Computed values

DFT (r2SCAN) gives IrMn3Si in P2_13 a volume of 13.9 Å³/atom.

r²SCAN+rVV10 gives Ba2NaKS3 in R3m a volume of 31.0 Å³/atom.

DFT (r2SCAN) gives Mn2La3N6 in I4/mmm a net magnetic moment of 0.00 μB/atom.

DFT (r2SCAN) predicts that Sr5GeAs2 in P-1 has a volume of 33.6 Å³/atom.

r²SCAN+rVV10 gives Ge2Bi5 in P2_1/m a net magnetic moment of 0.00 μB/atom.

r²SCAN+U predicts that CoO in P63/mmc has a volume of 9.7 Å³/atom. Experiment gives CoO (Fm-3m) a volume of 9.68 Å³/atom (diffraction).

r²SCAN+U gives double perovskite Sc2MnNiO6 a bulk modulus of 201 GPa.

DFT (r2SCAN) gives AlFeTi in P-3m1 (remark: the magnetic order is undecided) a net magnetic moment of 0.00 μB/atom.